First-principles data

Within r2SCAN+rVV10, a random substitutional alloy of Pb0.743Cd0.257Se (Fm-3m) is found to have an average volume per atom of 27.3 Å3/atom.

A random substitutional alloy of (Bi0.9585Ru0.0415)2Te3 (R-3m) was studied in r2SCAN+rVV10, where its average volume per atom equals 34.6 Å3/atom.

Within r²SCAN, a random substitutional alloy of Zr0.625Mn0.375O2 (P2_1/c) is found to have an average volume per atom of 10.9 Å3/atom.

Within r²SCAN, a random substitutional alloy of SrZr0.75Sn0.25O3 (Pnma) is found to have an average volume per atom of 13.7 Å3/atom.

Within r²SCAN, rhombohedral CaNi3 (R-3m) is found to have an average volume per atom of 14.2 Å3/atom.

Within r2SCAN+rVV10, CdZnTe2 (Cm) is found to have an average volume per atom of 31.2 Å3/atom.

tetragonal Bi2FeO6 (P4_2/mnm) was studied in r²SCAN, where its average volume per atom equals 13.0 Å3/atom.

Within r²SCAN, monoclinic silver(II,III) oxide (Ag3O4) (P2_1/c) is found to have an average volume per atom of 13.1 Å3/atom. In experiments on Ag3O4 (P21/c), the volume is 12.84 Å³/atom (diffraction).

A random substitutional alloy of (Ba0.25Sr0.75)2In2O5 (Ima2) was studied in r²SCAN, where its average volume per atom equals 16.0 Å3/atom.

Within r²SCAN, γ-Ge3N4 (Fd-3m) is found to have an average volume per atom of 9.9 Å3/atom.

Within r²SCAN, alpha-calcium pentafluoroaluminate is found to have an average volume per atom of 13.1 Å3/atom. When it is measured, the volume is 13.09 Å³/atom (diffraction).

monoclinic Ca3YV4O12 (Pm) was studied in r²SCAN, where its average volume per atom equals 10.8 Å3/atom.

scheelite hafnium germanate was studied in r²SCAN, where its average volume per atom equals 10.3 Å3/atom. Measurements on it find a volume of 10.34 Å³/atom (diffraction).

A random substitutional alloy of IrAs0.75Sb2.25 (Im-3) was studied in r²SCAN, where its average volume per atom equals 23.8 Å3/atom.

Within r²SCAN, monoclinic Ta2Cr2C3 (C2/m) is found to have an average volume per atom of 11.1 Å3/atom.

15R-zinc(II) sulfide was studied in r²SCAN, where its average volume per atom equals 19.6 Å3/atom. When it is measured, the volume is 19.85 Å³/atom (15-layer polytype, diffraction).